DFT results

compound	symmetry	theory	remark	result	lab value
monoclinic TaAsS	P2_1/c	r²SCAN	-	theoretical band gap 0.0 eV	-
monoclinic ordered Sr2Zn0.5Cd0.5Bi2	Cm	r2SCAN+D3(BJ)-ATM+SOC	-	energy of mixing from Sr2CdBi2 and Sr2ZnBi2 in the Cmc21 structure 2.457 meV/atom	-
orthorhombic TiTlCsCl5Br	Imm2	r²SCAN	-	theoretical smallest direct gap 2.111 eV	-
orthorhombic Ir2Ru2EuBaGe4	C222	PBEsol+U+SOC	doubtful: it includes the strain energy of another functional's geometry	energy of mixing from BaRuIrGe2 and EuRuIrGe2 in the I-4m2 structure 14.03 meV/atom	-
CdY4Se7	Cm	r²SCAN	-	mean electron effective mass 0.64 electron masses	-
tetragonal ZnRh2Ti	P4/mmm	PET-MAD-S 1.6 (machine-learned potential)	without LO-TO splitting	highest zone-center phonon frequency 280 cm⁻¹	-
Al5P4Sb	I-4	LDA	doubtful: it includes the strain energy of another functional's geometry	formation energy -0.5 eV per atom	-
triclinic PbZrCaO5	P-1	SevenNet-0 (machine-learned potential)	-	volume 15 Å³ per atom	-
inverse Heusler Mn2FeAl	F-43m	PBEsol+DMFT	-	largest lasting moment of a d shell in the paramagnet 2.072 μB; largest instantaneous moment of a d shell 2.663 μB	-
Zn2SnSeS3	Cm	PET-MAD-S 1.6+D3(BJ) (machine-learned potential)	-	volume 23 Å³ per atom	-
MgB2C2	Pnnm	GGA-PBEsol	-	theoretical band gap 1.2 eV	-
PtPdSi	P4/nmm	HSE	-	formation energy -0.8 eV per atom	-
fluorite-type LuH2	Fm-3m	PET-OMat-S (machine-learned potential)	-	volume 11 Å³ per atom	volume = 10.62 Å³/atom (diffraction)
HgBi2	P-3m1	r²SCAN	doubtful	lattice constant c 5.729 Å	-
monoclinic Cu3NCl2I	Pm	GGA-PBEsol	-	theoretical band gap 0.0 eV	-
CuSnPTe	R3m	r²SCAN	-	volume 26 Å³ per atom	-